formula	space group	experiment	method	V/N [Å³ per atom]
EuTm2O4	Pnma	-	r²SCAN	13.8
X2-scandium oxyorthosilicate	-	-	r²SCAN+rVV10	11.6
CaAg2Si2	I4/mmm	-	r²SCAN	19.0
ZnGa2GeN4	I-42m	-	r²SCAN	11.3
CsHoZnTe3	Cmcm	volume 35.31 Å³/atom (153 K, diffraction)	HSE06	36.9
MgAs2O6	P-31m	-	r²SCAN	10.0
AgCrF6	P-1	-	r²SCAN	12.9
gallium(III) sulfide	R-3c	Ga2S3 (Cc): volume 21.34 Å³/atom (294 K, diffraction)	r²SCAN	18.2
Fe2Ga3Ge	Fd-3m	-	r²SCAN	14.0
BeCdSn2As4	I-4	-	r²SCAN+rVV10	24.8
Ga4Sb3As	I-42m	-	r²SCAN+rVV10	26.9
potassium tritelluride	Pnma	volume 38.32 Å³/atom (diffraction)	r²SCAN+rVV10	36.8
Mg2CdIn5	Pbam	-	r²SCAN	23.6
AgMn(PO4)2	C2/m	-	r²SCAN+U	11.5
SmGd3Al4O12	Pm	-	r²SCAN	10.4
GaVO4	I-4	-	HSE06	20.4